Computed values

2H-WS₂, two-dimensional (2D) nanosheet, 4L
functional: rev-vdW-DF2
average nearest-neighbor distance ⟨dNN⟩: 2.416 angstrom
z_max − z_min of the atomic positions: 21.81 angstrom
average interlayer spacing: 6.218 angstrom

BaSrTi₂O₆ (P4mm, No. 99), O-site N (NO) (site 4 of 4), 16.7% N substitution
functional: TPSS
total magnetization of the cell: 1 μB
maximum atom-resolved spin moment: 0.573 μB

BN (P-6m2, No. 187)
functional: LDA
atomic volume: 8.5 A^3/atom
expt.: BN (F-43m): volume 5.91 Å³/atom (diffraction)

SnGe3 (P3m1), Ga substituting for Ge (next to 4 Ge), 1 in 27
functional: LDA
remark: doubtful: it includes the strain energy of another functional's geometry
substitution energy E_sub: -0.21 eV